Simulation summary

Task: estimate the HSE06 hybrid DFT result for WSeS (P-1).
Answer: theoretical largest spacing between adjacent energy levels near the Fermi level 1.389 eV and theoretical highest occupied to lowest unoccupied eigenvalue gap 1.389 eV
Measurements on WSeS (P3m1) find an optical gap of 1.9 eV (film, 1 layer, 0 K, photoluminescence).

Q: What does DFT (PBEsol) give for a neutral N vacancy (next to 1 In and 5 Sc) in Sc4InN5 (I4/m) (30-atom cell)?
A: The theoretical largest spacing between adjacent energy levels near the Fermi level is 0.434 eV and the theoretical highest occupied to lowest unoccupied eigenvalue gap is 0.000 eV.

Q: What does HSE06 hybrid DFT give for neutral aluminum on the indium site (AlIn) (site 4 of 4) in In2Al2AsSb3 (Pm, no. 6) (32 atoms per supercell)?
A: The theoretical largest spacing between adjacent energy levels near the Fermi level is 1.033 eV and the theoretical highest occupied to lowest unoccupied eigenvalue gap is 1.033 eV.

Q: What does HSE06 hybrid DFT give for a freestanding sheet of Mo4Se7S?
A: The theoretical largest spacing between adjacent energy levels near the Fermi level is 2.139 eV and the theoretical highest occupied to lowest unoccupied eigenvalue gap is 2.139 eV.

Q: What does HSE06@PBE give for neutral germanium on the silicon site (GeSi) (site 2 of 2) in GeSi3O8 (Immm, no. 71) (48 atoms per supercell)?
A: The theoretical largest spacing between adjacent energy levels near the Fermi level is 5.864 eV and the theoretical highest occupied to lowest unoccupied eigenvalue gap is 5.864 eV.

Task: estimate the r2SCAN meta-GGA result for KZnLaH6 (P3m1).
Answer: theoretical largest spacing between adjacent energy levels near the Fermi level 1.911 eV and theoretical highest occupied to lowest unoccupied eigenvalue gap 1.911 eV

Task: estimate the LDA+U result for a titanium-on-chromium substitution (TiCr) in CuCrGe2O6 (R3, no. 146) (1-in-4 replacement).
Answer: theoretical largest spacing between adjacent energy levels near the Fermi level 0.864 eV and theoretical highest occupied to lowest unoccupied eigenvalue gap 0.000 eV

Task: estimate the DFT (PBEsol) result for PbSnSTe (R3m, no. 160).
Answer: theoretical largest spacing between adjacent energy levels near the Fermi level 0.278 eV and theoretical highest occupied to lowest unoccupied eigenvalue gap 0.278 eV

Task: estimate the DFT (PBEsol) result for a selenium-on-chlorine substitution (SeCl) in K2O6BrCl (R3m, no. 160) (1-in-4 replacement).
Answer: theoretical largest spacing between adjacent energy levels near the Fermi level 3.269 eV and theoretical highest occupied to lowest unoccupied eigenvalue gap 0.160 eV

Q: What does PBE+D3(BJ) give for As substituting for Se (6-fold site) in a sheet of Sb2SeTe2 (1 in 4)?
A: The theoretical largest spacing between adjacent energy levels near the Fermi level is 0.599 eV and the theoretical highest occupied to lowest unoccupied eigenvalue gap is 0.000 eV.

Task: estimate the PBE+D3(BJ) result for Se substituting for S in Sb2STe2 (R3m) (1 in 7).
Answer: theoretical largest spacing between adjacent energy levels near the Fermi level 0.527 eV and theoretical highest occupied to lowest unoccupied eigenvalue gap 0.527 eV

Q: What does DFT-LDA give for a cadmium-on-gallium substitution (CdGa) in InGaSe2 (P-3m1, no. 164) (-1.2% biaxial strain in the (0001) plane, 1/8 doping) (remark: doubtful)?
A: The theoretical largest spacing between adjacent energy levels near the Fermi level is 0.324 eV.